Measurements on unstrained Fe3RhN (Pm-3m) find a saturation moment per atom of 1.66 μB (powder, saturation magnetisation).
Task: estimate the DFT-PBE result for antiperovskite Fe3RhN (-1% biaxial strain in the (001) plane).
Answer: net spin moment 1.80 μB/atom

Task: estimate the DFT (LDA) result for CaPd2Ge2 (I4/mmm).
Answer: DOS within ~0.2 eV of EF 0.547 states/eV per atom

Task: estimate the DFT-PBE result for CdHg2Te3 (P3m1) (remark: doubtful: the k-mesh, or the interpolation on it, may be too coarse).
Answer: modulus of rigidity (Hill average) 10.59 GPa, Young's modulus E in the Hill approximation 28.83 GPa, elastic modulus C11 52.06 GPa, elastic modulus C12 28.73 GPa, elastic modulus C44 9.31 GPa and VRH Poisson's ratio 0.361

Q: What does PET-OMAD-S (machine-learned potential) give for 3C-SiC (F-43m) (-1.5% uniaxial strain along [001], other dimensions held)?
A: The wavenumber of the lowest-lying optical phonon at the Brillouin zone centre (negative if imaginary) is 791.8 cm-1.

Task: estimate the HSE06@PBE result for zinc metasilicate (ZnSiO3) (R3c).
Answer: calculated electronic band gap 5.75 eV

Q: What does DFT-PBE give for Tl3Cl2Br (P-6m2)?
A: The wavenumber of the lowest-lying optical phonon at the Brillouin zone centre (negative if imaginary) is 20.68 cm-1 and the average electronic part of the relative permittivity is 4.258.

In experiments on Ag (Fm-3m), the shear modulus is 28 GPa (single crystal). In experiments on Ag (fcc, Fm-3m), the Young's modulus is 75.8 GPa.
Q: What does DFT-PBE give for 2H-elemental silver?
A: The DOS within ~0.2 eV of EF is 0.283 states/eV per atom, the modulus of rigidity (Hill average) is 28.18 GPa, the Young's modulus E in the Hill approximation is 76.64 GPa, the elastic modulus C11 is 138.1 GPa, the elastic modulus C12 is 81.44 GPa and the elastic modulus C13 is 59.10 GPa.

Task: estimate the PET-OMAD-S+D3(BJ) (machine-learned potential) result for In3NAs2 (Imm2).
Answer: mean atomic volume 22.6 Å³/atom

Task: estimate the DFT-r2SCAN result for Ga2TeSe (P3m1).
Answer: me* 0.14 m_0

Q: What does AM05 give for δ-molybdenum mononitride (P6_3mc)?
A: The DOS within ~0.4 eV of EF is 0.401 states/eV per atom.

Task: estimate the GFN1-xTB (tight binding) result for Ga4AlNAs4 (R3m).
Answer: elastic modulus C44 24.63 GPa, VRH Poisson's ratio 0.310, HV (empirical estimate) 4.205 GPa, vL (polycrystal) 4.571 km s⁻¹, aggregate shear-wave velocity VS 2.399 km s⁻¹ and elastic Debye temperature θD 288.3 K

Q: What does DFT-PBE give for Pb2WMoO8 (I-4) (+1.5% biaxial strain in the (100) plane) (remark: doubtful)?
A: The hole conductivity effective mass (directional harmonic mean) is 1.601 m_0.

Q: What does PET-OMat-S+D3(BJ) (machine-learned potential) give for sodium tetrathiophosphate (Na3PS4) (P-42_1c) (at 3 GPa)?
A: The mean atomic volume is 18.6 Å³/atom.

Task: estimate the DFT-PBEsol result for ZrSiSe4 (P-4m2) (at 1 GPa).
Answer: mean atomic volume 22.0 Å³/atom

Task: estimate the TPSS result for Cs2PbO3 (Cmc2_1) (at 1 GPa).
Answer: mean atomic volume 22.7 Å³/atom

Task: estimate the PET-OMAD-S (machine-learned potential) result for silver sulfobromide (Ag3SBr) (R32) (remark: without LO-TO splitting).
Answer: highest Γ-point phonon frequency 296 cm-1